{"compound": "C2H6Hg", "space_group": "P21/c", "method": "CAM-B3LYP", "calculated energy gap [eV]": 8.2}
{"compound": "hcp Co", "space_group": "P63/mmc", "system": "spins up-down-up-down", "method": "AM05", "total magnetic moment per atom [μ_B/atom]": 0.0, "experiment": "Co (P63/mmc): saturation moment per atom 1.72 μB (single crystal, Magnetization curves down to 2.4 K)"}
{"compound": "Zn2TiO4", "space_group": "P4322", "system": "+1.5% biaxial strain in the (001) plane", "method": "HSE06", "average volume per atom [Å3/atom]": 11, "experiment": "unstrained Zn2TiO4 (P4322): volume 10.81 Å³/atom (diffraction)"}
{"compound": "Ca2RuBiO6", "space_group": "Fm-3m", "method": "r²SCAN", "average volume per atom [Å3/atom]": 14}
{"compound": "Ba2ScN4", "space_group": "I4/mmm", "method": "TM", "density of states within about 0.2 eV of the Fermi energy [states/eV per atom]": 1.027}
{"compound": "LuSc3Ru6Ni2", "space_group": "R3m", "method": "PET-OMat-S (machine-learned potential)", "softest optical mode frequency at q = 0 (negative if unstable) [1/cm]": 78.25}
{"compound": "Ni3Cu7", "space_group": "C2/m", "system": "+1% (010) biaxial strain", "method": "r²SCAN", "largest Ni–ligand distance in the first coordination shell [Å]": 2.544, "strain perpendicular to the (010) plane [%]": -1.404}
{"compound": "Al5N2P2Bi", "space_group": "I-4m2", "method": "r²SCAN", "average volume per atom [Å3/atom]": 17}
{"compound": "tetragonal SrHfO3", "space_group": "I4/mcm", "system": "-1.5% uniaxial strain along [110]", "method": "PBEsol", "strain energy [meV per atom]": 2.837, "σ (uniaxial, tension positive) [GPa]": -4.314}
{"compound": "Sr3GeO5", "space_group": "P-43m", "method": "PBEsol", "electron effective mass [m₀]": 0.38}
{"compound": "MgZr3Ir2NiIn2", "space_group": "Amm2", "method": "mBEEF", "density of states within about 0.2 eV of the Fermi energy [states/eV per atom]": 0.597}
{"compound": "YGa6As7", "space_group": "R3m", "method": "PBEsol", "average volume per atom [Å3/atom]": 24}
{"compound": "CaLaGdCu6", "space_group": "P-6m2", "method": "HISS", "calculated energy gap [eV]": 0.0}
{"compound": "Nb3TaC3", "space_group": "R3m", "method": "MS-PBEl", "remark": "doubtful: it includes the strain energy of another functional's geometry", "enthalpy of formation [eV per atom]": -0.6}
{"compound": "Sb2Se2Te", "space_group": "R3m", "method": "rVV10", "G_Hill [GPa]": 22.07, "isotropic Young's modulus in the Voigt–Reuss–Hill (VRH) scheme [GPa]": 55.46, "stiffness matrix element C11 [GPa]": 81.89, "stiffness matrix element C12 [GPa]": 22.86, "stiffness matrix element C13 [GPa]": 24.87}
{"compound": "güggenite (MgCu2O3)", "method": "r²SCAN", "density of states within about 0.4 eV of the Fermi energy [states/eV per atom]": 0.350}
{"compound": "Cs2MoI6", "space_group": "P-3m1", "system": "on the lattice of Cs2UI6", "method": "M06-SX", "total magnetic moment per atom [μ_B/atom]": 0.2}
{"compound": "Sr2AgSn", "space_group": "P21/m", "method": "WC", "density of states within about 0.2 eV of the Fermi energy [states/eV per atom]": 0.611}
{"compound": "L10 NiFe", "space_group": "P4/mmm", "system": "+1.5% uniaxial strain along [110]", "method": "PBEsol", "total magnetic moment per atom [μ_B/atom]": 1.6, "experiment": "unstrained NiFe (alloy, Fm-3m): saturation moment per atom 1.64 μB (magnetic induction)"}
{"compound": "LiNbO3-type ZnSnO3", "space_group": "R3c", "system": "+3.6% uniaxial strain along [1-100], other dimensions held", "method": "HSE06", "electron effective mass [m₀]": 0.22}
{"compound": "FeIr2Zn", "space_group": "P4/mmm", "system": "+1% (001) biaxial strain", "method": "WC", "density of states within about 0.4 eV of the Fermi energy [states/eV per atom]": 0.845, "maximum spin magnetic moment on a single atom [Bohr magnetons]": 2.429}
{"compound": "TiWCo9Cu", "space_group": "R3m", "system": "+0.75% uniaxial strain along [1-100]", "method": "EAM (force field)", "average volume per atom [Å3/atom]": 12}
{"compound": "NbIrCo2", "space_group": "Amm2", "method": "r2SCAN-L", "density of states within about 0.2 eV of the Fermi energy [states/eV per atom]": 0.784}
{"compound": "Zn2NiO3", "space_group": "P-3m1", "method": "TASK", "electron effective mass [m₀]": 0.28}